{"formula": "O3-NaCoO2", "sg": "R-3m", "case": "(11-20) surface, 10.1 Å film", "xc": "DFT (PBE)", "E_vac − E_CBM [eV]": 3.3}
{"formula": "C₂TaV", "sg": "No. 123", "case": "(110)-oriented surface, 6.5 Å slab", "xc": "DFT (PBE)", "specific surface energy [J m⁻²]": 1.4}
{"formula": "alpha-AlHO₂", "case": "(110)-oriented surface, 5.5 Å slab", "xc": "HSE06 hybrid DFT", "remark": "doubtful: the cells may differ in a second way, such as a distortion that only some of them made, so their differences needn't come from the stated change", "calculated band gap [eV]": 5.1}
{"formula": "yttrium orthoaluminate", "sg": "No. 167", "xc": "PET-OMat-S (machine-learned potential)", "cell volume per atom [Å3/atom]": 10, "lab value": "YAlO3 (P63/mmc): volume 12.34 Å³/atom (diffraction)"}
{"formula": "AlGaPSb", "sg": "No. 156", "case": "(112̄0)-oriented surface, 8.2 Å slab", "xc": "DFT (PBEsol)", "VBM depth below vacuum [eV]": 5.1}
{"formula": "Ga₂SeTe", "sg": "No. 160", "case": "point defect Bi_Se, 1 in every 7, with -1.2% equibiaxial strain parallel to (0001) in the ordered crystal's frame", "xc": "PET-OMat-S+D3(BJ) (machine-learned potential)", "substitution energy [eV]": 1.5}
{"formula": "HfZrGe2O8", "sg": "C2", "case": "Al substituting for Ge (site 1 of 2), 1 in 4", "xc": "r2SCAN meta-GGA", "substitution energy [eV]": -1.3}
{"formula": "YGaAlN3", "sg": "Cc", "xc": "PET-OMat-S+D3(BJ) (machine-learned potential)", "incompressibility [GPa]": 161}
{"formula": "2H-silicon carbide", "sg": "No. 186", "case": "(101̄0)-oriented surface, 13.4 Å thick hydrogen-passivated film", "xc": "DFT-LDA", "E_vac − E_CBM [eV]": 2.4}
{"formula": "Sn2GeSi7C2", "sg": "Cm", "xc": "r2SCAN meta-GGA", "E_form [eV/atom]": 0.3}
{"formula": "fcc indium", "case": "(001)-oriented surface, 7.0 Å slab", "xc": "DFT (PBE)", "work function Φ [eV]": 3.9, "lab value": "In (phase not stated): work function 4.12 eV (polycrystal or average over low-index faces)"}
{"formula": "NaCl-type sodium hydride", "xc": "DFT (PBEsol)", "cell volume per atom [Å3/atom]": 14, "lab value": "volume 14.53 Å³/atom (diffraction)"}
{"formula": "Li₃NaS₂", "sg": "No. 227", "case": "point defect Zn_Na, substitution level 1/4", "xc": "optB88-vdW", "calculated width of the largest electronic gap close to EF [eV]": 1.564, "calculated E_gap (HOMO-LUMO) [eV]": 0.000}
{"formula": "SnSi3", "sg": "Fmm2", "case": "(010) surface, 19.2 Å film, hydrogen-capped", "xc": "DFT (PBEsol)", "VBM depth below vacuum [eV]": 4.3}
{"formula": "Si₄TiW", "sg": "No. 22", "xc": "optB86b-vdW", "remark": "doubtful: it includes the strain energy of another functional's geometry", "E_form [eV/atom]": -0.4}
{"formula": "Nb₂S₅", "sg": "No. 59", "xc": "r2SCAN+D3(BJ)", "a-axis length [angstrom]": 4.554, "b [angstrom]": 14.50, "lattice constant c [angstrom]": 5.868, "D_calc [g/cm^3]": 2.966, "average nearest-neighbor distance [angstrom]": 2.256, "average layer-to-layer distance [angstrom]": 5.868}